{"compound": "NiSO4", "space_group": "Cmcm", "method": "PBE", "a-axis lattice constant [Å]": 5.199, "unit cell dimension b [Å]": 7.970, "unit-cell edge length c [Å]": 6.437, "measured": "a = 5.155, b = 7.842, c = 6.338 Å (diffraction, on the paper's own axes)"}
{"compound": "chromium tetraphosphide", "space_group": "C2/c", "method": "MS2", "a-axis lattice constant [Å]": 5.181, "unit cell dimension b [Å]": 10.856, "unit-cell edge length c [Å]": 5.918, "interaxial angle β [°]": 111.51, "measured": "a = 5.192, b = 10.761, c = 5.77 Å (powder X-ray diffraction, on the paper's own axes)"}
{"compound": "Ba2BiFeS5", "space_group": "Pnma", "method": "r2SCAN+D4", "a-axis lattice constant [Å]": 12.138, "unit cell dimension b [Å]": 8.891, "unit-cell edge length c [Å]": 8.899, "measured": "a = 12.096, b = 8.893, c = 8.824 Å (orthorhombic Pnma, powder, 300 K, synchrotron XRPD Rietveld, on the paper's own axes)"}
{"compound": "BaCuTeF", "space_group": "P4/nmm", "method": "r2SCAN+D3", "a-axis lattice constant [Å]": 4.400, "unit-cell edge length c [Å]": 9.321, "measured": "a = 4.43, c = 9.371 Å (cell quoted from ICSD entry 245624)"}
{"compound": "Pd2ZrSn", "space_group": "Fm-3m", "method": "vdW-DF3-opt2", "a-axis lattice constant [Å]": 6.587, "measured": "a = 6.561 Å (cubic MnCu2Al-type full Heusler, 300 K, powder XRD)"}
{"compound": "copper diphosphide", "space_group": "P21/c", "method": "HSE06", "a-axis lattice constant [Å]": 5.809, "unit cell dimension b [Å]": 4.814, "unit-cell edge length c [Å]": 7.531, "interaxial angle β [°]": 112.59, "measured": "a = 5.8, b = 4.806, c = 7.526 Å (X-ray diffraction, on the paper's own axes)"}
{"compound": "zirconium dodecaboride", "space_group": "Fm-3m", "method": "rev-vdW-DF2", "a-axis lattice constant [Å]": 7.392, "measured": "a = 7.408 Å (cubic)"}
{"compound": "cyanospinel potassium tetracyanomercurate", "method": "vdW-DF-cx", "a-axis lattice constant [Å]": 12.853, "measured": "a = 12.76 Å (spinel)"}
{"compound": "chalcopyrite silver gallium selenide", "method": "RPBE", "a-axis lattice constant [Å]": 6.146, "unit-cell edge length c [Å]": 11.378, "measured": "a = 5.985, c = 10.9 Å (chalcopyrite, 298 K)"}
{"compound": "Na3Si17", "space_group": "Fd-3m", "method": "HSEsol", "a-axis lattice constant [Å]": 14.636, "measured": "a = 14.712 Å (clathrate-II, 300 K, synchrotron powder XRD)"}
{"compound": "AsSeI", "space_group": "P21/c", "method": "optB88-vdW", "a-axis lattice constant [Å]": 9.061, "unit cell dimension b [Å]": 4.002, "unit-cell edge length c [Å]": 13.397, "interaxial angle β [°]": 131.07}
{"compound": "CsCl-type ScAl", "method": "vdW-DF3-opt2", "a-axis lattice constant [Å]": 3.355, "measured": "a = 3.45 Å (CsCl type, 298 K)"}